At the r²SCAN+U level, monoclinic NiGa2TeO6 in C2/c shows a pressure coefficient of the band gap dE_g/dP of 12.2 meV/GPa, a calculated volume deformation potential of the band gap aV of -1.35 eV, a calculated direct band gap deformation potential ∂Eg,dir/∂ln V of -2.05 eV, a volume scaling exponent of the magnetic moment of 0.00 and a modulus of hydrostatic compression of 110 GPa.
At the r²SCAN+rVV10 level, monoclinic Cs3GeSe3 in C2/c shows a pressure coefficient of the band gap dE_g/dP of 86.4 meV/GPa, a calculated volume deformation potential of the band gap aV of -1.27 eV, a calculated direct band gap deformation potential ∂Eg,dir/∂ln V of -1.26 eV and a modulus of hydrostatic compression of 14.7 GPa.
According to r²SCAN, tetragonal Ca2NF in I41/amd has a pressure coefficient of the band gap dE_g/dP of 43.8 meV/GPa, a calculated volume deformation potential of the band gap aV of -3.05 eV and a modulus of hydrostatic compression of 69.7 GPa.
At the r²SCAN+rVV10 level, orthorhombic Ca2MnSe3 in Cmcm shows a pressure coefficient of the band gap dE_g/dP of -53.5 meV/GPa, a calculated volume deformation potential of the band gap aV of 1.90 eV, a calculated direct band gap deformation potential ∂Eg,dir/∂ln V of 1.52 eV, a volume scaling exponent of the magnetic moment of 0.08 and a modulus of hydrostatic compression of 35.4 GPa.
At the r²SCAN+U level, orthorhombic Li3CrO4 in P212121 shows a pressure coefficient of the band gap dE_g/dP of -1.4 meV/GPa, a calculated volume deformation potential of the band gap aV of 0.09 eV, a calculated direct band gap deformation potential ∂Eg,dir/∂ln V of 0.27 eV, a volume scaling exponent of the magnetic moment of 0.11 and a modulus of hydrostatic compression of 65.4 GPa.
At the r²SCAN+rVV10 level, triclinic C8H6ClF3N2O4 in P-1 shows a pressure coefficient of the band gap dE_g/dP of -129 meV/GPa, a calculated volume deformation potential of the band gap aV of 1.58 eV, a calculated direct band gap deformation potential ∂Eg,dir/∂ln V of 1.59 eV and a modulus of hydrostatic compression of 12.3 GPa.
At the r²SCAN level, triclinic BiMnIn2S6 in P-1 shows a pressure coefficient of the band gap dE_g/dP of 13.4 meV/GPa, a calculated volume deformation potential of the band gap aV of -0.75 eV, a calculated direct band gap deformation potential ∂Eg,dir/∂ln V of -0.75 eV, a volume scaling exponent of the magnetic moment of 0.42 and a modulus of hydrostatic compression of 55.6 GPa.
According to r²SCAN+rVV10, orthorhombic Ba3Bi4 in Fdd2 has a pressure coefficient of the band gap dE_g/dP of -57.8 meV/GPa, a calculated volume deformation potential of the band gap aV of 1.59 eV and a modulus of hydrostatic compression of 27.5 GPa.
At the r²SCAN level, rhombohedral Sc3RhO6 in R-3 shows a pressure coefficient of the band gap dE_g/dP of 10.4 meV/GPa, a calculated volume deformation potential of the band gap aV of -2.01 eV, a calculated direct band gap deformation potential ∂Eg,dir/∂ln V of -2.01 eV and a modulus of hydrostatic compression of 194 GPa.
According to r²SCAN, rhombohedral TlInS2 in R-3m has a pressure coefficient of the band gap dE_g/dP of -48.5 meV/GPa, a calculated volume deformation potential of the band gap aV of 2.62 eV, a calculated direct band gap deformation potential ∂Eg,dir/∂ln V of -2.08 eV and a modulus of hydrostatic compression of 54.1 GPa.
According to r²SCAN, rhombohedral KLi6IrO6 in R-3m has a pressure coefficient of the band gap dE_g/dP of -7.3 meV/GPa, a calculated volume deformation potential of the band gap aV of 0.73 eV, a calculated direct band gap deformation potential ∂Eg,dir/∂ln V of 0.73 eV, a volume scaling exponent of the magnetic moment of 0.08 and a modulus of hydrostatic compression of 101 GPa.
According to r²SCAN+rVV10, monoclinic As2Se3 has a pressure coefficient of the band gap dE_g/dP of -171 meV/GPa, a calculated volume deformation potential of the band gap aV of 2.80 eV, a calculated direct band gap deformation potential ∂Eg,dir/∂ln V of 2.81 eV and a modulus of hydrostatic compression of 16.3 GPa. Measurements on As2Se3 (amorphous) find a pressure slope of the gap of -76 meV/GPa (298 K, optical gap, hydrostatic) and a bulk modulus of 14 GPa.
At the r²SCAN level, rhombohedral Ga3VO7 in R3m shows a pressure coefficient of the band gap dE_g/dP of 7.2 meV/GPa, a calculated volume deformation potential of the band gap aV of -1.10 eV, a calculated direct band gap deformation potential ∂Eg,dir/∂ln V of -1.18 eV and a modulus of hydrostatic compression of 152 GPa.
According to r²SCAN, NaLaP4O12 in P21/c has a pressure coefficient of the band gap dE_g/dP of 127 meV/GPa, a calculated volume deformation potential of the band gap aV of -5.88 eV, a calculated direct band gap deformation potential ∂Eg,dir/∂ln V of -5.86 eV and a modulus of hydrostatic compression of 46.2 GPa.
At the r²SCAN level, monoclinic K2TeClF5 in P21/c shows a pressure coefficient of the band gap dE_g/dP of 32.1 meV/GPa, a calculated volume deformation potential of the band gap aV of -0.61 eV, a calculated direct band gap deformation potential ∂Eg,dir/∂ln V of -0.60 eV and a modulus of hydrostatic compression of 19.1 GPa.
According to r²SCAN+U, CaMoO3 in P21/c has a pressure coefficient of the band gap dE_g/dP of -1.4 meV/GPa, a calculated volume deformation potential of the band gap aV of 0.25 eV, a calculated direct band gap deformation potential ∂Eg,dir/∂ln V of 0.40 eV, a volume scaling exponent of the magnetic moment of 0.36 and a modulus of hydrostatic compression of 179 GPa.
According to r²SCAN+U, orthorhombic CaMo2O4 in Cmcm has a pressure coefficient of the band gap dE_g/dP of 2.3 meV/GPa, a calculated volume deformation potential of the band gap aV of -0.39 eV, a calculated direct band gap deformation potential ∂Eg,dir/∂ln V of -0.18 eV, a volume scaling exponent of the magnetic moment of 0.34 and a modulus of hydrostatic compression of 170 GPa.
At the r²SCAN+rVV10 level, triclinic SnSO4 in P-1 shows a pressure coefficient of the band gap dE_g/dP of -146 meV/GPa, a calculated volume deformation potential of the band gap aV of 3.89 eV, a calculated direct band gap deformation potential ∂Eg,dir/∂ln V of 3.48 eV and a modulus of hydrostatic compression of 26.7 GPa.
At the r²SCAN+U level, rhombohedral Sr3FeRhO6 in R-3c shows a pressure coefficient of the band gap dE_g/dP of 7.3 meV/GPa, a calculated volume deformation potential of the band gap aV of -0.92 eV, a calculated direct band gap deformation potential ∂Eg,dir/∂ln V of -0.92 eV, a volume scaling exponent of the magnetic moment of 0.01 and a modulus of hydrostatic compression of 127 GPa.
According to r²SCAN+rVV10, monoclinic CCl4 in P21/c has a pressure coefficient of the band gap dE_g/dP of -157 meV/GPa, a calculated volume deformation potential of the band gap aV of 1.32 eV, a calculated direct band gap deformation potential ∂Eg,dir/∂ln V of 1.05 eV and a modulus of hydrostatic compression of 8.4 GPa.
At the r²SCAN level, orthorhombic CaV2O6 in Pmn21 shows a pressure coefficient of the band gap dE_g/dP of -52.0 meV/GPa, a calculated volume deformation potential of the band gap aV of 1.56 eV, a calculated direct band gap deformation potential ∂Eg,dir/∂ln V of -0.05 eV and a modulus of hydrostatic compression of 30.0 GPa. In the lab, CaV2O6 (C2/m) shows a bulk modulus of 49.1 GPa (powder, high-pressure synchrotron X-ray diffraction).
According to r²SCAN+rVV10, monoclinic C6H10Ba2O12S2 in P21/m has a pressure coefficient of the band gap dE_g/dP of 1.7 meV/GPa, a calculated volume deformation potential of the band gap aV of -0.05 eV, a calculated direct band gap deformation potential ∂Eg,dir/∂ln V of -0.05 eV and a modulus of hydrostatic compression of 31.8 GPa.
At the r²SCAN+rVV10 level, C10H16N2S4 in P-1 shows a pressure coefficient of the band gap dE_g/dP of -61.1 meV/GPa, a calculated volume deformation potential of the band gap aV of 0.67 eV, a calculated direct band gap deformation potential ∂Eg,dir/∂ln V of 0.66 eV and a modulus of hydrostatic compression of 11.0 GPa.
At the r²SCAN level, CaC2O4 in C2/m shows a pressure coefficient of the band gap dE_g/dP of 0.2 meV/GPa, a calculated volume deformation potential of the band gap aV of -0.01 eV, a calculated direct band gap deformation potential ∂Eg,dir/∂ln V of -0.24 eV and a modulus of hydrostatic compression of 45.9 GPa.
According to r²SCAN+rVV10, SrIn2Se2S2 in Cccm has a pressure coefficient of the band gap dE_g/dP of 33.5 meV/GPa, a calculated volume deformation potential of the band gap aV of -1.18 eV, a calculated direct band gap deformation potential ∂Eg,dir/∂ln V of -1.48 eV and a modulus of hydrostatic compression of 35.2 GPa.
According to r²SCAN, ZnInGaO4 in R3m has a pressure coefficient of the band gap dE_g/dP of 21.6 meV/GPa, a calculated volume deformation potential of the band gap aV of -3.90 eV, a calculated direct band gap deformation potential ∂Eg,dir/∂ln V of -3.90 eV and a modulus of hydrostatic compression of 181 GPa.
At the r²SCAN level, β-KSiH3 shows a pressure coefficient of the band gap dE_g/dP of -202 meV/GPa, a calculated volume deformation potential of the band gap aV of 2.71 eV, a calculated direct band gap deformation potential ∂Eg,dir/∂ln V of 2.71 eV and a modulus of hydrostatic compression of 13.4 GPa.
At the r²SCAN+U level, Na-ordered gamma-NaCo2O4 shows a pressure coefficient of the band gap dE_g/dP of -6.0 meV/GPa, a calculated volume deformation potential of the band gap aV of 0.53 eV, a calculated direct band gap deformation potential ∂Eg,dir/∂ln V of 0.53 eV, a volume scaling exponent of the magnetic moment of 1.11 and a modulus of hydrostatic compression of 87.5 GPa.
At the r²SCAN+U level, Ni(VO)2(PO4)2 in P21/c shows a pressure coefficient of the band gap dE_g/dP of -21.2 meV/GPa, a calculated volume deformation potential of the band gap aV of 2.19 eV, a calculated direct band gap deformation potential ∂Eg,dir/∂ln V of 2.14 eV, a volume scaling exponent of the magnetic moment of 0.15 and a modulus of hydrostatic compression of 103 GPa.
According to r²SCAN+rVV10, monoclinic Nd4S3Br6 in C2/c (remark: 4f levels left out) has a pressure coefficient of the band gap dE_g/dP of -34.0 meV/GPa, a calculated volume deformation potential of the band gap aV of 1.74 eV, a calculated direct band gap deformation potential ∂Eg,dir/∂ln V of 1.73 eV and a modulus of hydrostatic compression of 51.2 GPa.
At the r²SCAN+rVV10 level, trigonal AlTe in P-3m1 shows a pressure coefficient of the band gap dE_g/dP of -322 meV/GPa, a calculated volume deformation potential of the band gap aV of 6.67 eV, a calculated direct band gap deformation potential ∂Eg,dir/∂ln V of 1.32 eV and a modulus of hydrostatic compression of 20.7 GPa.
According to r²SCAN, rhombohedral LiNbF6 in R-3 has a pressure coefficient of the band gap dE_g/dP of 68.8 meV/GPa, a calculated volume deformation potential of the band gap aV of -0.61 eV and a modulus of hydrostatic compression of 8.8 GPa.